First-principles data

[HSE06@PBE] B4N3P (R-3m), sheet, 1 layer: theoretical minimum direct energy gap = 4.684 eV
[PBE] quartz-type germanium dioxide: static relative permittivity = 6.3 [expt.: GeO2 (P42/mnm): static permittivity = 14.5 (single crystal, in the basal plane, infrared reflectance)]
[HSE06@PBE] 2H-gallium phosphide, (10-10) slab, 13.3 Å thick film: CBM depth below vacuum = 3.61 eV [expt.: GaP (cubic, F-43m): electron affinity = 4 eV]
[PBEsol] GeSi2N4 (Pm, no. 6), neutral Ge-site vacancy (V_Ge) (site 2 of 2), 28-site supercell, all Δμ = 0 relative to the elemental phases (remark: doubtful: it includes the strain energy of another functional's geometry): ΔEf = 8.34 eV
[PBE+D3(BJ)] Ge3Si3P4As2 (Cm, no. 8): mean atomic volume = 20.4 A^3/atom
[HSE06] Sb2Se2Te, two-dimensional structure: E_vac − E_VBM = 5.97 eV
[PBE] β-molybdenum digermanide (I4/mmm, no. 139), (1 1 0) slab, 4.7 Å thick film: WF = 4.42 eV
[PBEsol] W3Ag (Pm-3m, no. 221), neutral Ag-site vacancy (V_Ag), 32-atom host supercell: electronic density of states near the Fermi level (within about 0.4 eV) = 0.614 states/eV per atom